formula	symmetry	system	experimental value	functional	remark	result
orthorhombic Mg<sub>3</sub>MoP<sub>4</sub>	Pmn2<sub>1</sub>, no. 31	uniaxially strained by -1% along [100]	-	B1WC	-	calculated band gap 1.46 eV
orthorhombic Mo<sub>3</sub>VSi<sub>4</sub>	Pmmm, no. 47	-	-	PET-OMat-S (machine-learned potential)	-	volume 14.1 Å³ per atom
trigonal Cs<sub>2</sub>ZrCl<sub>6</sub>	P-3m1, no. 164	uniaxially strained by +1% along [1-100]	unstrained Cs2ZrCl6 (Fm-3m): volume = 31.31 Å³/atom (diffraction)	r2SCAN	-	volume 31.6 Å³ per atom
cubic YRhTe	F-43m, no. 216	using the ScRhTe cell parameters	-	r2SCAN	-	mean distance to the nearest neighbour 2.720 Å; mean distance from the Y site to its 4 nearest neighbours 2.720 Å
trigonal Y<sub>3</sub>PSe<sub>2</sub>	P-3m1, no. 164	-	-	PET-OMat-S (machine-learned potential)	-	shear modulus (Hill average) 40.54 GPa; Young's modulus (Hill average) 103.1 GPa; elastic constant C11 129.3 GPa; elastic constant C12 39.86 GPa; elastic constant C13 58.89 GPa; elastic constant C33 104.6 GPa
tetragonal HfTaZnGa	I-4m2, no. 119	-	-	WC	-	density of states within about 0.2 eV of the Fermi level 0.565 states/eV per atom; mean Fermi velocity 4.702 10⁵ m/s
SiP	P-3m1	-1% biaxial strain in the (0001) plane	-	r²SCAN+D3(BJ)	-	strain normal to the (0001) plane 0.859 %
LiRuBi2O6	R3	-	-	PBEsol	not the ground state	volume 12.3 Å³ per atom
rhombohedral ScInS<sub>2</sub>	R3m, no. 160	(0001) in-plane biaxial strain of -3.6%	-	r²SCAN+rVV10	-	calculated band gap 0.27 eV
hexagonal HfPtNiGa	P-6m2, no. 187	-	-	PBEsol+DMFT	-	largest lasting moment of a d shell in the paramagnet 0.056 μB; largest instantaneous moment of a d shell 1.023 μB; mass enhancement of the quasiparticles 1.088
hexagonal Ta<sub>4</sub>NbVN<sub>6</sub>	P-6, no. 174	-	-	rMS-RPBEl	-	formation energy -0.97 eV per atom
orthorhombic BaSrMg<sub>4</sub>	Imm2, no. 44	-	-	PET-OMat-S (machine-learned potential)	-	lowest optical phonon at the zone centre (negative if imaginary) 60.60 cm⁻¹
orthorhombic CdBe<sub>3</sub>S<sub>3</sub>Se	Pmm2, no. 25	-	-	SevenNet-l3i5+D3(BJ) (machine-learned potential)	-	formation energy -0.90 eV per atom
rhombohedral BaBi<sub>2</sub>Te<sub>4</sub>	R-3m, no. 166	-	-	HSE06	-	calculated smallest direct gap 1.006 eV
rhombohedral Ti<sub>3</sub>Mo<sub>4</sub>	R3m, no. 160	-	-	PBEsol	-	density of states within about 0.2 eV of the Fermi level 1.024 states/eV per atom; shear modulus (Hill average) 63.83 GPa; Young's modulus (Hill average) 172.9 GPa; elastic constant C11 282.7 GPa; elastic constant C12 162.6 GPa; elastic constant C13 149.0 GPa
orthorhombic Sc<sub>3</sub>As<sub>2</sub>S	Immm, no. 71	10 GPa	-	r2SCAN	-	calculated band gap 0.00 eV
rhombohedral GaAlNAs	R3m, no. 160	shear strain of +2.4% between the [0001] and [11-20] directions	-	PET-MAD-S 1.6 (machine-learned potential)	-	energy relative to the unstrained cell 1.403 meV/atom; shear stress 1.199 GPa
tetragonal Ba<sub>4</sub>LaNd<sub>3</sub>N<sub>4</sub>	I4mm, no. 107	-	-	HSE06	-	density of states within about 0.4 eV of the Fermi level 0.536 states/eV per atom; spin polarisation near the Fermi level 32.41 %; largest spin moment on one atom 2.981 μB
trigonal HfTa<sub>5</sub>C<sub>6</sub>	P-3m1, no. 164	-	-	r²SCAN-L	doubtful: it includes the strain energy of another functional's geometry	formation energy -0.77 eV per atom
Cd2OS	Cm	-	-	SevenNet-l3i5 (machine-learned potential)	without LO-TO splitting	highest zone-center phonon frequency 399 cm⁻¹
orthorhombic CaSnSSe	Pmm2, no. 25	-	-	r2SCAN	-	calculated band gap 0.20 eV
As2OSeS	No. 1	-	-	r²SCAN+D3(BJ)	-	lattice constant a 4.363 Å; lattice constant b 5.564 Å; lattice constant c 9.038 Å; density 4.263 g/cm³; mean distance to the nearest neighbour 2.115 Å; shortest distance from As to its first shell of neighbours 1.789 Å
Ba2BN2I	R-3m	-	-	r2SCAN	doubtful	hole mass (harmonic mean over directions) 2.320 m_e
CuAgIn2Se2Te2	P1	-	-	HSE06	-	calculated band gap 0.83 eV
tetragonal V<sub>3</sub>S<sub>2</sub>	I4/mmm, no. 139	-	-	r²SCAN+rVV10	-	formation energy -0.89 eV per atom
tetragonal NaInI<sub>4</sub>	I-4, no. 82	-	-	r2SCAN	-	formation energy -1.06 eV per atom
orthorhombic La<sub>2</sub>S<sub>3</sub>	Fddd, no. 70	-	La2S3 (γ, Th3P4-defect structure, I-43d): optical gap = 2.9 eV	HISS	-	calculated smallest direct gap 3.611 eV
Al3PSb2	I-4m2	-	-	PET-OMAD-S+D3(BJ) (machine-learned potential)	-	volume 25.1 Å³ per atom
ScPd2Zn3	P4mm	-	-	MACE-MPA-0 (machine-learned potential)	-	elastic constant C44 41.50 GPa; Poisson's ratio (Hill average) 0.370
rhombohedral LaRuGe<sub>2</sub>	R-3m, no. 166	using the LaNiGe<sub>2</sub> cell parameters	-	PET-OMat-S (machine-learned potential)	without LO-TO splitting	highest zone-center phonon frequency 247 cm⁻¹
hexagonal Mg<sub>3</sub>AuAl<sub>3</sub>Si<sub>2</sub>	P-62m, no. 189	-	-	PET-OMat-S (machine-learned potential)	-	elastic constant C44 35.06 GPa; Poisson's ratio (Hill average) 0.290; longitudinal speed of sound in a polycrystal 5.554 km/s; transverse speed of sound in a polycrystal 3.020 km/s; elastic Debye temperature 383.5 K
VPt3	Pm-3m	-	volume = 14.59 Å³/atom (diffraction)	PET-OMat-S (machine-learned potential)	-	volume 15.0 Å³ per atom